How well do first-principles methods describe C8H2Br4S2 (C2/c)?

### Volume
| source | value | notes |
|---|---|---|
| r²SCAN+rVV10 | 17.29 Å³/atom | calculated |
| expt. | 18.15 Å³/atom | 293 K, diffraction |